| Formula | Space group | System | Theory | Remark | Result | measured |
|---|---|---|---|---|---|---|
| Cd2SeS | P-4m2 | - | DFT-PBEsol | - | formation enthalpy -0.6 eV atom⁻¹ | - |
| ordered InSe<sub>0.5</sub>S<sub>0.5</sub> | P3m1 | - | r2SCAN+rVV10 | - | volume per atom 32 Å3/atom | - |
| LiZr<sub>36</sub> | P-3m1 | no spin | DFT-r2SCAN | - | ρ<sub>calc</sub> 6.34 g/cc; cohesive energy 5.50 eV atom⁻¹; DOS at the Fermi level 0.949 per eV per atom | - |
| spinel cobalt orthogermanate | - | - | DFT-HSE06 | - | calculated lowest direct bandgap 3.45 eV; ρ<sub>calc</sub> 5.86 g/cc; energy relative to competing phases -17 meV atom⁻¹ | band gap = 3.16 eV (diffuse reflectance) |
| Sr17Cu18HgP18 | P-3m1 | (11-21) surface | DFT-r2SCAN | perhaps lowered by a distortion | surface energy γ 0.9 J m-2 | - |
| YHfN2 | R-3m | - | DFT-PBEsol | - | bulk elastic modulus 226 GPa | - |
| YRhGe<sub>2</sub> | Immm | (105) surface plane | DFT-r2SCAN | - | WF 4.1 eV | - |
| SrSn<sub>3</sub> | R-3m | - | DFT-r2SCAN | - | volume per atom 30 Å3/atom | - |
| Al<sub>2</sub>Si<sub>2</sub>O<sub>7</sub> | C2/c | zinc at an interstitial site | r2SCAN, against HSE06's band edges | - | donor depth below E<sub>c</sub> 2.54 eV; acceptor level above the VBM 5.81 eV; deepest defect level measured from the nearest band edge 2.54 eV | - |
| TiSeI | P2<sub>1</sub>/m | (102) surface plane | r2SCAN+rVV10 | - | WF 4.8 eV | - |
| FeAlSi | I4mm | (110) surface plane | RPBE | on (110), next to Al, Fe and Si | dissociative adsorption barrier of gas-phase N<sub>2</sub> (RPBE) 1.74 eV; RPBE dissociative adsorption energy of N<sub>2</sub> (adjacent fragments) 0.63 eV; transition-state energy E<sub>TS</sub> for dissociative adsorption of N<sub>2</sub> with the RPBE functional 1.741 eV | - |
| Bi<sub>4</sub>MgO<sub>9</sub> | P2/c | (11-1) surface plane | DFT-r2SCAN | - | ionization energy 6.5 eV | - |